TeSe5 (C2), at 1.5 GPa | PET-OMAD-S+D3(BJ) (machine-learned potential) | volume 22.8 Å³/atom
Lu₄O₁₂Ti₃ (No. 148), -1% biaxial strain in the (0001) plane | SevenNet-0+D3(BJ) (machine-learned potential) | energy relative to the unstrained cell 2.537 meV/atom | mean in-plane stress, positive in tension -3.712 GPa
CuNi₂Ru₂ (No. 12) | PBEsol | lattice constant a 8.569 Å | lattice constant b 2.581 Å | lattice constant c 6.247 Å | density 10.70 g/cm³ | mean distance to the nearest neighbour 2.489 Å | β of the conventional cell 120.6 °
rock-salt hafnium nitride (No. 225) | PBEsol | density of states within about 0.2 eV of the Fermi level 0.298 states/eV per atom | mean Fermi velocity 11.04 10⁵ m/s | shear modulus (Hill average) 167.7 GPa | Young's modulus (Hill average) 422.2 GPa | elastic constant C11 646.7 GPa | elastic constant C12 114.7 GPa; vs measured: shear modulus 141 GPa (isotropic average), Young's modulus 530 GPa (fcc), C11 679 GPa (295 K, neutron scattering), C12 119 GPa (rock salt)
TiWSi2 (Pmm2) | MS2 | density of states within about 0.2 eV of the Fermi level 0.381 states/eV per atom | mean Fermi velocity 6.156 10⁵ m/s
Al₂CS (No. 160), +2% uniaxial strain along [11-20] | PET-OMAD-S (machine-learned potential) | lowest optical phonon at the zone centre (negative if imaginary) 139.9 cm⁻¹
LaAlO3 (P63/mmc) | PBEsol (remark: doubtful) | static permittivity 56.5; vs measured: LaAlO3 (phase not stated): static permittivity 23 (ceramic, at microwave frequency)
GeSi₃Ti₂V₂ (No. 6), -2.4% uniaxial strain along [100] | PW91 | calculated band gap 0.00 eV
K₂O₆TaV (No. 99) | MACE-MPA-0 (machine-learned potential) (remark: without LO-TO splitting) | top optical phonon 924 cm-1
LiNaNb₂O₆ (No. 155) | PBE | energy of formation -2.51 eV/atom
NiPt₂Si₄Ti (No. 6), +1% uniaxial strain along [010] | PBE | lattice constant a 5.493 Å | lattice constant b 3.542 Å | lattice constant c 6.101 Å | density 8.521 g/cm³ | mean distance to the nearest neighbour 2.428 Å | shortest distance from Pt to its first shell of neighbours 2.425 Å
cubic rubidium cadmium fluoride (No. 221), +1.5% shear strain between [001] and [110] | TPSS | mean electron mass 0.44 m_e